Computed values

## hexagonal Mn3Ge (P6_3/mmc, #194)
PBEsol results
density of electronic states g(E) within roughly 0.4 eV on either side of the Fermi level: 1.227 states/eV per atom
degree of spin polarisation around EF: 40.02 %
maximum atom-resolved spin moment: 1.460 μB
measured: ordered moment = 2.4 μB (D0_19, for Mn, 77 K, composition Mn3.4Ge)

## Mn2AgAl3 (P4/mmm)
LDA results
calculated band gap: 0.00 eV

## α-cristobalite silica(0 0 1) slab, 7.0 Å film
SCAN+rVV10 results
calculated lowest direct bandgap: 4.148 eV
measured: bulk SiO2 (P42/mnm): optical gap = 8.75 eV (single crystal, 290 K, optical absorption threshold)

## Ni2AgSi(1 1 0) slab (P4/mmm, #123), 9.7 Å film
PBEsol results
density of electronic states g(E) within roughly 0.2 eV on either side of the Fermi level: 0.412 states/eV per atom

## NiAu3 (C2/m, #12), Pd at the Ni position, 1 in 8
r2SCAN results
remark: doubtful: it includes the strain energy of another functional's geometry
energy of substitution: -0.68 eV

## KNaTeBr6 (P312), (11-20) surface, 11.0 Å film
PBEsol results
surface energy σ: 0.24 J/m^2

## yttrium indium oxide (YInO3) (Pnma, #62), (0 0 1) surface plane, 8.2 Å film
PBEsol results
EA: 3.97 eV

## Ti2PtNiSi2 (R3m, #160), neutral vacant Si site (4-fold site), 24-atom cell
r2SCAN results
mean radial displacement of the defect's first coordination shell (positive outward): 0.052 angstrom
max. displacement of host atoms: 0.089 angstrom

## Ti5RhSb2 (I4/mcm, #140)
PBEsol results
ΔEf: -0.57 eV/atom

## Ti2Co7(0 0 1) slab (Fmmm, #69), 17.4 Å film
PBEsol results
magnetic moment per atom: 0.83 μB/atom

## Au5Ag4Al (P4/mmm)
EAM (force field) results
remark: doubtful: it relaxed to a cell whose proportions differ from the given one's by over 8%
GH: 32.63 GPa
VRH-averaged elastic modulus E: 90.43 GPa
elastic tensor component C11: 200.2 GPa
elastic tensor component C12: 95.00 GPa
elastic tensor component C13: 116.2 GPa
elastic tensor component C33: 142.1 GPa

## Rb4PbBr6 (R-3c), Ga substituting for Pb, 1 in 4
r2SCAN results
energy of substitution: 1.49 eV

## In3GaAs2Sb2 (Pmm2), Pb substituting for In (site 2 of 2), 1 in 12
r2SCAN results
a: 4.392 angstrom
b-axis lattice constant: 8.903 angstrom
lattice parameter c: 6.263 angstrom
average of the 4 shortest interatomic distances from the doping site: 2.868 angstrom
change in cell volume per atom: 1.301 %

## Y2ScZr3N6 (C2/m, #12)
HISS+SOC results
density of electronic states g(E) within roughly 0.4 eV on either side of the Fermi level: 0.210 states/eV per atom

## Cs2NaErF6 (I4/mmm, #139), Rb at the Cs position, 1 in 6
HSE06 results
remark: not the ground state; doubtful: the cell isn't fully relaxed
energy of substitution: -0.40 eV

## Sn3Sb4 (P-43m, #215), neutral interstitial Sb, 28-atom cell, Sb-rich
r2SCAN results
E_f: 2.15 eV